First-principles data

Formula; Space group; System; Method; Remark; Result; experimental value
trigonal MgPb2Se3; #164; -2.4% biaxial strain in the (0001) plane; B3LYP; -; calculated smallest direct gap 1.656 eV; -
orthorhombic ordered AlAs0.2Sb0.8; #44; at 0.5 GPa; HSE; -; calculated smallest direct gap 1.568 eV; -
AgAlGeS4; I-4; -; HSE; -; calculated smallest direct gap 3.627 eV; -
orthorhombic SrSn4Se2S3; #71; on the lattice of SrPb4Se2S3; evGW0@PBEsol; -; calculated smallest direct gap 0.607 eV; -
tetragonal CuAuGa2S4; #82; -; HSE; -; calculated smallest direct gap 1.628 eV; -
rhombohedral GaAlAsBi; #160; on the lattice of GaAlAsSb; HISS+SOC; doubtful: the k-points may have missed a band edge, or a crossing of bands; calculated smallest direct gap 0.388 eV; -
monoclinic scandium(III) telluride (Sc2Te3); #11; -; HSE; -; calculated smallest direct gap 1.089 eV; -
monoclinic Ag2Ga2S3Te; #5; +1.5% biaxial strain in the (010) plane, other dimensions held; revPBE0; -; "calculated smallest direct gap 2.547 eV; energy relative to the unstrained cell 3.698 meV/atom; mean in-plane stress, positive in tension 1.564 GPa"; -
Ba2SbH; P4/nmm; -; HSE; -; calculated smallest direct gap 1.169 eV; -
tetragonal Cd2HgSe3; #115; -; TASK; -; calculated smallest direct gap 1.128 eV; -
SrHfO3; R-3; on the lattice of CaHfO3; SOGGA11; -; calculated smallest direct gap 5.481 eV; SrHfO3 (Pnma): band gap 6.1 eV (film, spectroscopic ellipsometry)
Ca2Cu4Te3Se; Cm; at 1.5 GPa; HSE; -; calculated smallest direct gap 1.661 eV; -